Computed values

* HfCoNi₂Si₄ (Pm, No. 6), +2% uniaxial strain along [100]: MACE-MPA-0 (machine-learned potential) volume 13.3 Å³ per atom
* Cd₃ZnTe₂Se₂ (Cmm2, No. 35): PBEsol hole mass (harmonic mean over directions) 0.102 m_e
* YNi₂B₂C (yttrium nickel borocarbide) (I4/mmm, No. 139), +3% biaxial strain in the (110) plane: r2SCAN density of states within about 0.2 eV of the Fermi level 0.474 states/eV per atom
* WS2 (P63/mmc), -1% uniaxial strain along [11-20]: GFN1-xTB (tight binding) volume 17.0 Å³ per atom [observed: unstrained WS2 (P63/mmc): volume 17.68 Å³/atom (diffraction)]
* V2WMoS8 (P-6m2), +0.75% biaxial strain in the (0001) plane: LDA (remark: doubtful) energy relative to the unstrained cell 1.739 meV/atom, mean in-plane stress, positive in tension 2.124 GPa
* Mg₄InNbO₈ (I4̄, No. 82): HSE06@PBE calculated band gap 4.24 eV
* In2GaAlO6 (R3): LDA calculated smallest direct gap 2.220 eV
* ZrTi₂N₃ (Immm, No. 71): r2SCAN+rVV10 density of states at the Fermi level 0.419 states/eV per atom
* TiVO4 (I-4m2), +3.6% uniaxial strain along [001]: PBE calculated band gap 0.00 eV
* rhombohedral BiAlO₃ (R3c, No. 161), +2% biaxial strain in the (0001) plane: r2SCAN volume 11.4 Å³ per atom
* CuAu-I ordered InGaAs2 (P-4m2), +1.6% biaxial strain in the (001) plane: PBEsol (remark: without LO-TO splitting) top optical phonon 232 cm⁻¹
* HfNbTi2O8 (Pmmm): r2SCAN volume 11.3 Å³ per atom